Calculated properties

When Au2Ti [#139] ((110) in-plane biaxial strain of -1.5%) is calculated with GGA-PBEsol, the lattice constant a is 3.413 Å, the lattice constant c is 8.372 Å, the density is 15.05 g/cm³, the mean distance to the nearest neighbour is 2.756 Å, the shortest distance from Ti to its first shell of neighbours is 2.756 Å and the longest distance from Ti to its first shell of neighbours is 2.806 Å. Experiment gives unstrained Au2Ti (I4/mmm) a = 3.419 Å.
When Sn3AuBa [#107] ((001) in-plane biaxial strain of -3%) is calculated with r²SCAN, the lattice constant a is 4.907 Å, the lattice constant c is 11.51 Å, the density is 8.272 g/cm³, the mean distance to the nearest neighbour is 2.935 Å, the shortest distance from Ba to its first shell of neighbours is 3.659 Å and the longest distance from Ba to its first shell of neighbours is 4.593 Å. In experiments on unstrained Sn3AuBa (I4mm), a = 4.997, c = 11.111 Å (293 K, diffraction).
When Bi3SbTe6 [R-3m] (at 2 GPa) is calculated with r2SCAN+rVV10, the lattice constant a is 4.319 Å, the lattice constant c is 121.6 Å, the density is 7.681 g/cm³, the mean distance to the nearest neighbour is 3.061 Å, the shortest distance from Bi to its first shell of neighbours is 3.040 Å and the longest distance from Bi to its first shell of neighbours is 3.220 Å.
We ran GGA-PBEsol on Ni5FeAs [#123] (at 2.5 gigapascals) and found that its lattice constant a is 3.555 Å, its lattice constant c is 6.387 Å, its density is 8.725 g/cm³, its mean distance to the nearest neighbour is 2.362 Å, its shortest distance from Fe to its first shell of neighbours is 2.458 Å and its longest distance from Fe to its first shell of neighbours is 2.514 Å.
When Ir3UB2 [#191] (under uniaxial strain of +1% in the [0001] direction) is calculated with GGA-PBEsol, the lattice constant a is 5.371 Å, the lattice constant c is 3.174 Å, the density is 17.51 g/cm³, the mean distance to the nearest neighbour is 2.366 Å, the shortest distance from U to its first shell of neighbours is 3.101 Å and the longest distance from U to its first shell of neighbours is 3.174 Å. Experiment gives unstrained Ir3UB2 (CeCo3B2 type, P6/mmm) a = 5.369, c = 3.181 Å.
When PbSrPBr [#25] is calculated with rVV10, the lattice constant a is 4.249 Å, the lattice constant b is 4.957 Å, the lattice constant c is 7.843 Å, the density is 4.078 g/cm³ and the mean distance to the nearest neighbour is 2.852 Å.
We ran rVV10 on C23H11F5O2S2 [#2] (at 2 gigapascals) and found that its lattice constant a is 7.830 Å, its lattice constant b is 9.586 Å, its lattice constant c is 11.94 Å, its density is 1.935 g/cm³, its mean distance to the nearest neighbour is 1.261 Å and its shortest distance from C to its first shell of neighbours is 1.081 Å. Experiment gives C23H11F5O2S2 (P-1) a = 8.326, b = 9.951, c = 12.787 Å (293 K, X-ray diffraction, on the paper's own axes).
When Cd2MgSSe2 [#36] is calculated with GGA-PBEsol, the lattice constant a is 12.63 Å, the lattice constant b is 7.272 Å, the lattice constant c is 6.842 Å, the density is 4.641 g/cm³ and the mean distance to the nearest neighbour is 2.515 Å.
When ordered Pt3Al0.5In0.5 [#139] is calculated with r²SCAN, the lattice constant a is 5.590 Å, the lattice constant c is 7.918 Å, the density is 17.62 g/cm³ and the mean distance to the nearest neighbour is 2.795 Å.
When NbBi2KO6 [#12] is calculated with GGA-PBEsol, the lattice constant a is 12.58 Å, the lattice constant b is 5.652 Å, the lattice constant c is 9.030 Å, the density is 6.994 g/cm³, the mean distance to the nearest neighbour is 2.099 Å and the β of the conventional cell is 107.2 °.
We ran r²SCAN on InZn4Cu5 [#123] (under uniaxial strain of -1.6% in the [110] direction) and found that its lattice constant a is 2.987 Å, its lattice constant c is 14.79 Å, its density is 8.734 g/cm³, its mean distance to the nearest neighbour is 2.541 Å, its shortest distance from In to its first shell of neighbours is 2.779 Å and its longest distance from In to its first shell of neighbours is 3.201 Å.
We ran HSE on Sn2PbSrO6 [#121] and found that its lattice constant a is 5.689 Å, its lattice constant c is 8.237 Å, its density is 7.827 g/cm³, its mean distance to the nearest neighbour is 2.165 Å, its shortest distance from Sn to its first shell of neighbours is 2.051 Å and its longest distance from Sn to its first shell of neighbours is 2.059 Å.
When SnPb5Se3S3 [#123] is calculated with GGA-PBEsol, the lattice constant a is 4.226 Å, the lattice constant c is 17.96 Å, the density is 7.705 g/cm³ and the mean distance to the nearest neighbour is 2.968 Å.
When Fe2Co3Pt2Ni [Pmm2] is calculated with r²SCAN, the lattice constant a is 2.847 Å, the lattice constant b is 5.654 Å, the lattice constant c is 6.129 Å, the density is 12.41 g/cm³ and the mean distance to the nearest neighbour is 2.473 Å.
When ZnCo3 [#166] is calculated with GGA-PBEsol, the lattice constant a is 2.500 Å, the lattice constant c is 24.30 Å, the density is 9.174 g/cm³ and the mean distance to the nearest neighbour is 2.437 Å.
When La4PtO8 [Cmmm] (at 6 GPa) is calculated with HSE, the lattice constant a is 5.417 Å, the lattice constant b is 12.49 Å, the lattice constant c is 5.297 Å, the density is 8.145 g/cm³, the mean distance to the nearest neighbour is 2.118 Å and the shortest distance from O to its first shell of neighbours is 1.948 Å.
When Pb2Ba7Li2P12O40 [#2] is calculated with r²SCAN, the lattice constant a is 7.594 Å, the lattice constant b is 7.852 Å, the lattice constant c is 15.86 Å, the density is 4.376 g/cm³ and the mean distance to the nearest neighbour is 1.694 Å. Measurements on it find a = 7.548, b = 7.838, c = 15.829 Å (296 K, X-ray diffraction, on the paper's own axes).
We ran HSE on InCaCl3 [#160] and found that its lattice constant a is 7.626 Å, its lattice constant c is 9.618 Å, its density is 2.687 g/cm³ and its mean distance to the nearest neighbour is 2.770 Å.
We ran GGA-PBEsol on Os2Pu [#227] and found that its lattice constant a is 7.470 Å, its density is 19.90 g/cm³ and its mean distance to the nearest neighbour is 2.793 Å. In the lab, Os2Pu (Fd-3m) shows a = 7.53 Å (diffraction). In the lab, Os2Pu (MgZn2 type, P63/mmc) shows a density of 19.2 g/cm³ (X-ray).
When ordered Sn0.375Si0.625C [#156] (at 1.5 gigapascals) is calculated with r2SCAN+rVV10, the lattice constant a is 2.986 Å, the lattice constant c is 26.73 Å, the density is 4.766 g/cm³, the mean distance to the nearest neighbour is 1.882 Å, the shortest distance from Si to its first shell of neighbours is 1.810 Å and the longest distance from Si to its first shell of neighbours is 1.901 Å.
We ran r²SCAN on PbCs3Sb3 [#8] and found that its lattice constant a is 19.29 Å, its lattice constant b is 4.479 Å, its lattice constant c is 7.554 Å, its density is 4.977 g/cm³, its mean distance to the nearest neighbour is 3.360 Å and its β of the conventional cell is 96.84 °.
When AgLi2F3 [#164] is calculated with HSE, the lattice constant a is 2.957 Å, the lattice constant c is 8.067 Å, the density is 4.859 g/cm³, the mean distance to the nearest neighbour is 2.109 Å, the shortest distance from F to its first shell of neighbours is 2.033 Å and the longest distance from F to its first shell of neighbours is 2.055 Å.
We ran r²SCAN on Sc3Ru2Ga [P4/mmm] (+1% biaxial strain in the (001) plane) and found that its lattice constant a is 3.292 Å, its lattice constant c is 9.586 Å, its density is 6.502 g/cm³, its mean distance to the nearest neighbour is 2.780 Å, its shortest distance from Sc to its first shell of neighbours is 2.734 Å and its longest distance from Sc to its first shell of neighbours is 3.496 Å.
When CoFeSi [#62] ((010) in-plane biaxial strain of -1.2%) is calculated with GGA-PBEsol, the lattice constant a is 4.742 Å, the lattice constant c is 6.950 Å, the density is 7.771 g/cm³, the mean distance to the nearest neighbour is 2.288 Å, the shortest distance from Co to its first shell of neighbours is 2.276 Å and the longest distance from Co to its first shell of neighbours is 2.635 Å. In experiments on CoFeSi (Pnma), a = 4.942, b = 3.776, c = 7.172 Å (powder, Guinier X-ray diffraction, on the paper's own axes).